{"compound": "B20 CoSi", "space_group": "P213, #198", "method": "r²SCAN", "shear modulus [GPa]": 132, "Young's modulus [GPa]": 337, "Poisson ratio": 0.27, "density [g/cm³]": 6.86, "hydrostatic bulk modulus [GPa]": 247, "universal anisotropy index": 0.00, "experiment": "density = 6.506 g/cm³ (FeSi type), bulk modulus = 207 GPa"}
{"compound": "Sc2ZrPd4Si4", "space_group": "Immm", "method": "r²SCAN", "elastic constant (C44) [GPa]": 82.5, "elastic constant (C55) [GPa]": 82.6, "elastic constant (C66) [GPa]": 88.9}
{"compound": "Na2Ga2Te3Se", "space_group": "C2", "method": "r2SCAN+rVV10 shifted to the HSE06 gap", "calculated onset above band gap [eV]": 0.17, "onset of direct absorption at 10 per μm [eV]": 3.13, "direct absorption at 589 nm [per μm]": 0.00, "efficiency of an ideal solar cell 0.5 μm thick by direct absorption [%]": 10.4}
{"compound": "HfCoGa5", "space_group": "P4/mmm, #123", "method": "r²SCAN", "field gradient Vzz (Hf) [×10²¹ V/m²]": -8.01, "field gradient's asymmetry (Hf)": 0.00, "quadrupole coupling size (Hf) [MHz]": 653, "highest NQR line (Hf) [MHz]": 140, "field gradient Vzz (Co) [×10²¹ V/m²]": 0.34, "field gradient's asymmetry (Co)": 0.00}
{"compound": "SrPdS2", "space_group": "Cmcm, #63", "method": "r²SCAN", "energy above hull [meV/atom]": 91, "cohesive energy [eV/atom]": 4.33, "density [g/cm³]": 4.56}
{"compound": "Ca2MgPd2", "space_group": "C2/c", "method": "r²SCAN", "energy of formation [eV per atom]": -0.6}
{"compound": "MnGe", "space_group": "P63/mmc", "method": "r²SCAN", "field gradient Vzz (Mn) [×10²¹ V/m²]": -4.55, "field gradient's asymmetry (Mn)": 0.00, "quadrupole coupling size (Mn) [MHz]": 36.3, "highest NQR line (Mn) [MHz]": 10.9, "field gradient Vzz (Ge) [×10²¹ V/m²]": -1.86, "field gradient's asymmetry (Ge)": 0.02}
{"compound": "Tl2AgNp2Se6", "space_group": "P-1", "method": "r2SCAN+rVV10", "states at the Fermi level [per eV per atom]": 0.62}
{"compound": "Rb2PuTa2O7", "space_group": "I4/mmm, #139", "method": "r2SCAN+U", "interband ε2 (3 eV)": 0.41, "interband ε2 (5 eV)": 0.66}
{"compound": "Na5GaGe2", "space_group": "P21/m, #11", "method": "r²SCAN", "calculated band gap [eV]": 0.4}
{"compound": "Fr2NaFeF6", "space_group": "Fm-3m, #225", "method": "r2SCAN+U", "energy of formation [eV per atom]": -2.9}
{"compound": "CaVSi4O11", "space_group": "Pna21", "method": "r2SCAN+U shifted to the HSE06 gap", "refractive index at long wavelengths": 1.54, "electronic permittivity": 2.36, "refractive index at 589 nm": 1.55, "birefringence at long wavelengths": 0.046, "birefringence at 589 nm": 0.050, "Abbe number": 61}
{"compound": "CaYZn2Al2", "space_group": "P-3m1", "method": "r²SCAN", "states at the Fermi level [per eV per atom]": 0.40}
{"compound": "Na5TlS4", "space_group": "P21/m, #11", "method": "r2SCAN + spin-orbit coupling", "valence spin splitting [meV]": 0.00, "valence spin splitting coefficient α [eV Å]": 0.00, "conduction spin splitting [meV]": 0.00, "conduction spin splitting coefficient α [eV Å]": 0.00}
{"compound": "ScCmSe3", "space_group": "Cmcm", "method": "r²SCAN", "largest spin moment within a sphere [μB]": 6.76}
{"compound": "Ag6(BO4)(SO4)", "space_group": "I41/amd, #141", "method": "r²SCAN", "mean Bader charge (Ag) [e]": 0.67, "mean Bader charge (B) [e]": 2.41, "mean Bader charge (S) [e]": 4.06, "mean Bader charge (O) [e]": -1.31}